First-principles data

HfZrAs₂S₂ (C2, #5), neutral interstitial H atom, 30-atom cell, μi = μi(pure element) | PET-OMAD-S (machine-learned potential) | formation energy: 0.41 eV
delta2-MoN | DFT-r2SCAN | V/N: 10.0 Å³ per atom [experiment: MoN (P63mc): volume 10.01 Å³/atom (diffraction)]
Sc₃PdO (Cmcm, #63), (1 1 0)-oriented surface, 9.5 Å thin film | DFT-r2SCAN | calculated VBM–CBM gap: 0.00 eV
PdTeI (P42/mmc), (001) surface, 11.2 Å film | HSE12 | ionization energy: 5.95 eV
Ge (R3̄m, #166) | AM05 (remark: doubtful: the k-mesh, or the interpolation on it, may be too coarse) | DOS within ~0.4 eV of EF: 0.511 states/eV per atom
Co₂ZrSi₂ (I4/mmm, #139) | PBEsol+DMFT | maximum long-time d-shell magnetic moment in the paramagnetic phase: 0.121 μB | maximum short-time (τ = 0) d-shell moment: 1.354 μB
WSTe, Mo substituting for W (6-fold site) in a sheet, 1 in 12 | DFT-PBEsol | ionization energy: 5.01 eV
VPO₅, neutral vanadium monovacancy in a sheet, simulation box of 28 atoms | DFT-r2SCAN (remark: doubtful) | ionization energy: 8.30 eV
KNaPH (P3m1, #156), (112̄0)-oriented surface, 12.4 Å thin film | DFT-HSE06 | E_surf: 0.36 J/m²
Sb3Se4 (R-3m), sheet, 2 layers | r²SCAN+rVV10 | work function: 4.57 eV
Mg₂Zn₅Te₇ (Imm2, #44), Cu replacing Zn (site 2 of 3), 1 out of 10 | DFT-r2SCAN | energy of substitution: 1.45 eV
CdZnS2 (Pmn21) | N12-SX | calculated VBM–CBM gap: 2.71 eV
YAlSi (I4₁md, #109), (1 1 0)-oriented surface, 7.2 Å thin film | DFT-PBEsol | work function: 3.97 eV
NbCo2Te3 (P21/m) | HSEsol | calculated VBM–CBM gap: 0.00 eV
HfNi₂B₂ (I4/mmm, #139), neutral B-on-Ni antisite defect, simulation box of 25 atoms | DFT-HSE06 | DOS within ~0.4 eV of EF: 0.355 states/eV per atom
Co₄NiCu (R3, #146), Rh replacing Co (next to 6 Co, 3 Cu and 3 Ni), 1 out of 16 | DFT-r2SCAN | DOS within ~0.4 eV of EF: 0.822 states/eV per atom | near-EF spin polarization: -68.51 % | net spin magnetization integrated over the cell: 31.73 μB | largest local magnetic moment (spin contribution): 1.972 μB
HfTiSi₂O₈ (Immm, #71), neutral O monovacancy (next to 1 Hf, 1 Si and 1 Ti), 48-atom cell, μi = μi(pure element) | MACE-MPA-0 (machine-learned potential) | formation energy: 4.74 eV
NbO (Pm3̄m, #221), Er replacing Nb, 1 out of 12 | PBEsol+DMFT | maximum long-time d-shell magnetic moment in the paramagnetic phase: 0.092 μB | maximum short-time (τ = 0) d-shell moment: 1.579 μB
HgZn₂SSe₂ (P3m1, #156), neutral S-on-Se antisite defect (next to 1 Hg and 3 Zn), 24-atom cell, μi = μi(pure element) | PET-MAD-S 1.6 (machine-learned potential) | formation energy: -0.10 eV
CaYAgIn (F4̄3m, #216), Ge replacing In, 1 out of 8 | r²SCAN+rVV10 | energy of substitution: -0.70 eV
Ag₄Al (C2/m, #12), Pd replacing Ag, 1 out of 24 | DFT-PBEsol | DOS within ~0.4 eV of EF: 0.290 states/eV per atom
CaMgAgGa (F4̄3m, #216), Li replacing Ag, 1 out of 8 | DFT-HSE06 | energy of substitution: 0.02 eV
SrCaSi (F4̄3m, #216), (1 1 0)-oriented surface, 10.4 Å thin film | DFT-r2SCAN | ionization energy: 3.11 eV
Y₂H₂ClI₃ (P3m1, #156), neutral Y monovacancy (site 1 of 2), 32-atom cell, μi = μi(pure element) | rVV10 | formation energy: 8.23 eV